Calculated properties

At the revTPSS level, Ca (P63/mmc) shows an atomic volume of 41.8 Å3/atom. Experiment gives Ca (Fm-3m) a volume of 43.63 Å³/atom (299 K, diffraction). At the SCAN level, Nb3Mo3PtAl (R3) shows an average DOS within approximately ±0.2 eV of the Fermi level of 1.146 states/eV per atom. At the PET-OMat-S (machine-learned potential) level, In3AlN4 (Pm) (+1.5% biaxial strain in the (100) plane, other dimensions held) shows a strain energy per atom of 6.285 meV/atom and an average in-plane stress (σ<sub>xx</sub> + σ<sub>yy</sub>)/2 (tensile > 0) of 4.471 GPa. At the DFT-r2SCAN level, AuSn<sub>2</sub> (Fm-3m) shows an average DOS within approximately ±0.2 eV of the Fermi level of 0.522 states/eV per atom.